Simulation summary

At the evGW@r²SCAN level, YBiO₃ (space group P3m1) (1/1 SL) shows a calculated band gap of 4.07 eV. As measured, YBiO3 (defective fluorite-type cubic, Fm-3m) has a smallest direct gap of 3.6 eV (film, spectroscopic ellipsometry and optical transmission).
According to DFT-LDA, AgRuRh₂Co₂ (space group Pmm2) (1/1 SL) has a calculated band gap of 0.00 eV.
According to WC, Au (space group P6/mmm) has a calculated band gap of 0.00 eV. Experimentally, Au (Fm-3m) has a band gap of 0 eV (a metal, no gap).
According to DFT-LDA, Sc₂Pt₂Pd₂ZnCd (space group P4̄m2) (1/1 SL) has a calculated band gap of 0.00 eV.
According to hybrid DFT (HSE06), Ca₂PN₃ (space group Cmc2₁) has a calculated band gap of 3.55 eV.
At the HSE12s+SOC level, Ir2CoNi (space group I-4m2) shows a calculated band gap of 0.00 eV.
According to vdW-DF2, Mg₃ZnSe₄ (space group P4̄3m) has a calculated band gap of 1.77 eV.
At the DFT (r2SCAN) level, HfZrNi₂Au₂Al₂ (space group P3m1) (3/3 SL) shows a calculated band gap of 0.00 eV.
At the DFT (PBEsol) level, Ba₈PbGeP₂ (space group P4/mmm) (1/1 SL) shows a calculated band gap of 0.00 eV.
At the DFT (r2SCAN) level, WPt₂Co (space group Ama2) shows a calculated band gap of 0.00 eV.
At the OFR2 level, Zr₄In₂AlGa (space group Cmmm) (1/1 SL) shows a calculated band gap of 0.00 eV.
At the DFT (PBEsol) level, SnSiO₄ (space group Cmmm) shows a calculated band gap of 2.07 eV.
At the DFT-LDA level, Ge₄SSe₃ (space group Pm) shows a calculated band gap of 0.86 eV. In the lab, GeS0.25Se0.75 (alloy, Pnma) shows a band gap of 1.27 eV (nanostructure, diffuse reflectance).
At the B1WC level, ScInN₂ (space group P4̄2₁m) (2/2 SL) shows a calculated band gap of 2.57 eV.
According to DFT (PBEsol), Ti₂AlInN (space group P2/c) (2/2 SL) has a calculated band gap of 0.00 eV.
According to DFT (PBEsol), LaZrScSi (space group Amm2) (1 + 1 superlattice) has a calculated band gap of 0.00 eV.